First-principles data

| crystal | space group | method | result | expt. |
|---|---|---|---|---|
| Sc4Pt2Ga | R-3m | DFT-r2SCAN | CIELAB lightness L* 72; color coordinate a* 4; b* 8; metric chroma C*ab 9 | - |
| MoFeAs | Pnma | DFT-r2SCAN | shear modulus 85.3 GPa; tensile modulus 220 GPa; Poisson's ratio ν 0.29; ρ 9.24 g/cm³; bulk modulus 175 GPa; universal anisotropy factor AU 0.43 | - |
| perovskite holmium chromite | - | r2SCAN+U | bulk modulus B 212 GPa | - |
| Pb2NiUS5 | Cmc2_1, no. 36 | DFT-r2SCAN | density of states at the Fermi energy 0.39 per eV per atom | - |
| Bi2Po3 | R-3m | DFT-HSE06 | computed band gap including spin-orbit coupling 0.00 eV | - |
| Ag6InSb | P-6m2, no. 187 | DFT-r2SCAN | CIELAB lightness L* 86; color coordinate a* 5; b* 4; metric chroma C*ab 7 | - |
| fcc erbium dihydride | - | DFT-r2SCAN | shear modulus 63.0 GPa; tensile modulus 154 GPa; Poisson's ratio ν 0.22; ρ 8.47 g/cm³; bulk modulus 93.1 GPa; universal anisotropy factor AU 0.52 | density 8.36 g/cm³ (fluorite); ErH2 (Fm-3m): Young's modulus 155 GPa (film, nanoindentation) |
| La4RuCl5 | C2/m, no. 12 | r2SCAN+rVV10 | Cl 3p orbital occupancy per atom 5.4; chlorine 3p band centre (filled states only, Fermi level at zero) -6.17 eV | - |
| Zr3Zn4Al2 | C2/m | DFT-r2SCAN | interband ε2 at 0.5 eV 24; interband ε2 at 0.75 eV 25; interband ε2 at 1 eV 26; interband ε2 at 1.25 eV 23; interband ε2 at 1.5 eV 20; interband ε2 at 2 eV 17 | - |
| La6OsPt2Cl3 | C2/m, no. 12 | r2SCAN+rVV10 | average Bader volume per La atom 24.3 Å^3; average Bader volume per Os atom 32.7 Å^3; average Bader volume per Pt atom 34.5 Å^3; average Bader volume per Cl atom 31.0 Å^3 | - |
| Ir3PdGe4 | Pm, no. 6 | DFT-r2SCAN | C44 76.4 GPa; C55 87.4 GPa; C66 86.4 GPa; C15 2.9 GPa; C25 -0.2 GPa; C35 4.6 GPa | - |
| VW2MnB4 | Pmm2 | DFT-r2SCAN | interband ε2 at 3 eV 15; interband ε2 at 5 eV 12 | - |
| Ba2Ca2OSe2F2 | I4/mmm, no. 139 | DFT-r2SCAN | average Bader volume per Ba atom 25.5 Å^3; average Bader volume per Ca atom 12.8 Å^3; average Bader volume per O atom 17.5 Å^3; average Bader volume per Se atom 38.2 Å^3; average Bader volume per F atom 15.0 Å^3 | - |
| SrAgScTe3 | P2_1/m, no. 11 | r2SCAN+rVV10 shifted to the HSE06 gap | n(0) 2.97; ε∞ 8.82; index of refraction n for 589 nm light 3.57; optical anisotropy Δn in the long-wavelength limit 0.117; birefringence at 589 nm 0.378; direct absorption onset at α = 1 μm⁻¹ 1.41 eV | - |
| potassium nitrite | Cm, no. 8 | DFT-r2SCAN | bulk modulus 13.1 GPa | - |
| C14H13N3O6 | P2_1, no. 4 | r2SCAN+rVV10 | b-axis hole effective mass 4.6 mₑ; effective mass of holes in the a direction 21 mₑ | - |